Calculated properties

In experiments on Al3Yb (Pm-3m), the shear modulus is 73.6 GPa (polycrystal, 295 K, resonant ultrasound spectroscopy) and the Young's modulus is 174 GPa (polycrystal, 295 K, resonant ultrasound spectroscopy). L12 Al3Yb was studied in DFT (PBEsol), where its shear modulus equals 68 GPa and its E equals 156 GPa.
Ta4Hf2C5 (R-3m) was studied in DFT (r2SCAN), where its shear modulus equals 197 GPa and its E equals 481 GPa.
Ta3Re3N (Fd-3m) was studied in DFT (r2SCAN), where its shear modulus equals 97 GPa and its E equals 263 GPa.
Mg22ScNd6 (R3m) was studied in DFT (r2SCAN), where its shear modulus equals 21 GPa and its E equals 54 GPa.